trigonal Li2Zn2W2O9 (P-3c1) was studied in HSE06, where its calculated Eg (direct) equals 4.37 eV, its calculated Eg (with SOC) equals 4.32 eV, its mass density equals 6.69 g/cm3 and its ΔE vs. competing phases equals 46 meV atom⁻¹. Within r²SCAN, orthorhombic CaRh2Si (Pnma) is found to have a mass density of 6.87 g/cm3, a ΔE vs. competing phases of 117 meV atom⁻¹, a cohesive energy per atom of 5.16 eV/atom and a density of states at the Fermi energy of 0.42 per eV per atom. Within r²SCAN, rhombohedral Cs2Mo9Te10 (R-3) is found to have a modulus of rigidity of 10 GPa and a Young's modulus of 27 GPa. Within r²SCAN, orthorhombic La4Pd3Cu (Pmm2) is found to have a modulus of rigidity of 14 GPa and a Young's modulus of 39 GPa. Within r2SCAN+rVV10, Pr3TaO4Br6 (P63/m) (remark: 4f levels left out) is found to have a calculated band gap of 3.4 eV. Within HSE06, orthorhombic Ag2HgGeS4 (Pna2_1) is found to have a calculated band gap of 1.5 eV. 8H-ZnS (P6_3mc) was studied in r2SCAN+rVV10, where its CB to CB+1 separation ΔE at the CBM k-point equals 0.77 eV, its smallest energy separation to the next band among states near the valence band maximum equals 0.00 eV, its effective hole mass mh* along the direction of smallest mass equals 1.03 mₑ, its largest principal effective mass of holes equals 1.28 mₑ, its abs(Ev↑ − Ev↓) equals 0.00 eV and its vertical energy spacing from the valence band edge to the next band below equals 0.00 eV. When ZnS (phase not stated) is measured, the hole mass is 0.58 m_e (300 K, zincblende and wurtzite not distinguished). Within r²SCAN, monoclinic MgGa16Sn8O40 (Pm) (spin-unpolarized) is found to have a formation enthalpy of -1.9 eV/atom. Within r²SCAN, the orthorhombic Ti3MoRe2(001) surface (Cmmm) is found to have a surface energy γ of 2.7 J/m2. orthorhombic Mg2TiO2(BO3) (Pbam) was studied in a search for hops corrected in HSE06 (with a learned potential, which alone relaxed some or all structures), where its lowest barrier to long-range interstitial Cu migration with the HSE06 hybrid functional equals 0.71 eV. pyrochlore In2Ge2O7 was studied in r2SCAN+rVV10, where its average volume per atom equals 10 Å³/atom. When In2Ge2O7 (C2/m) is measured, the volume is 12.54 Å³/atom (diffraction). Within r²SCAN, the orthorhombic ordered TiGe1.5Si0.5(113) surface (Pmma) is found to have a surface energy γ of 1.3 J/m2. Within LDA against the same structure relaxed again, NdPt3 (Pm-3m) (compare: structure) is found to have a LDA energy relative to the lower-energy structure reported for its trial of 63 meV atom⁻¹. orthorhombic LaRh2B2 (Fddd) was studied in r²SCAN, where its mass density equals 8.06 g/cm3, its ΔE vs. competing phases equals -9 meV atom⁻¹, its cohesive energy per atom equals 6.20 eV/atom and its density of states at the Fermi energy equals 0.38 per eV per atom. cubic In26AsN27 (F-43m) was studied in r2SCANh, where its average volume per atom equals 15 Å³/atom. triclinic Cu6Mn9O20 (P-1) was studied in r2SCAN+U, where its mass density equals 5.45 g/cm3 and its ΔE vs. competing phases equals 22 meV atom⁻¹. Within r²SCAN, the orthorhombic SmFe2SiC(110) surface (Cmcm) is found to have a surface energy γ of 2.1 J/m2. the monoclinic Ba2GeSe4(11-2) surface (P2_1/m) was studied in r2SCAN+rVV10, where its surface energy γ equals 0.5 J/m2. Within r2SCAN+rVV10, averaged at 300 K, orthorhombic perovskite TbCoO3 is found to have a direction-averaged hole mass of 4.81 mₑ. Within r²SCAN, the hexagonal Zr7Co3(10-10) surface (P6_3mc) (remark: on (10−10), nearest to Co and Zr) is found to have a dissociative chemisorption energy of H2 with fragments on neighbouring sites at the r²SCAN level of -1.70 eV. Within HSE06, monoclinic AgCuTiTe3 (C2/m) is found to have a calculated Eg (direct) of 0.74 eV, a calculated Eg (with SOC) of 0.54 eV, a mass density of 6.63 g/cm3 and a ΔE vs. competing phases of 33 meV atom⁻¹. Within RPBE, the monoclinic Gd3BiO3(100) surface (C2/m) is found to have a ΔE_H (RPBE) of -0.39 eV, a ΔE_S (RPBE) of -2.00 eV and a hydrogen adsorption energy minus sulfur adsorption energy calculated with the RPBE functional of 1.61 eV. Within the study of a defect (r2SCAN, against HSE06's band edges), an Os_Pd center in vysotskite (PdS) is found to have a defect formation energy (DFE) with EF at the center of the band gap, under defect-favoring growth conditions of 2.00 eV. monoclinic MoSi31 (Cm) was studied in r²SCAN, where its average volume per atom equals 20 Å³/atom.